Calculated properties

## monoclinic Sn5Ge3O8 (No. 8), pressurized to 0.5 GPa
r2SCAN+rVV10 results
mean electron mass: 0.39 m_e

## tetragonal CsSnCl2Br (No. 123), (001) plane strained biaxially by +3%
DFT (r2SCAN) results
calculated band gap: 1.13 eV
expt.: unstrained CsSnCl2Br (alloy, Pm-3m): band gap = 2.42 eV (diffuse reflectance)

## tetragonal lithium indium disulfide (No. 122), using the LiInSe2 cell parameters
PBE+D3(BJ) results
hole mass (harmonic mean over directions): 0.655 m_e

## monoclinic GaAl4As5 (No. 8), -2% strain applied along the [001] axis
DFT (r2SCAN) results
longest distance from As to its first shell of neighbours: 2.457 Å
mean transverse strain: 0.401 %

## Sr2HfSnO6 (P4/mmm)
DFT-LDA results
lattice constant a: 5.709 Å
lattice constant c: 4.061 Å
density: 7.131 g/cm³
mean distance to the nearest neighbour: 2.187 Å
shortest distance from O to its first shell of neighbours: 2.015 Å
longest distance from O to its first shell of neighbours: 2.031 Å

## rhombohedral Cd2Zn5S6Se (No. 160)
DFT (PBE) results
volume: 22.2 Å³/atom

## cubic Au2Pb (No. 227), (001) plane strained biaxially by -1.6%
DFT (r2SCAN) results
remark: doubtful: the k-mesh, or the interpolation on it, may be too coarse
density: 15.52 g/cm³
strain normal to the (001) plane: 2.017 %

## rhombohedral LaYAlGaO6 (No. 146), (0001) plane strained biaxially by +3%
PBE0@PBE results
calculated smallest direct gap: 6.110 eV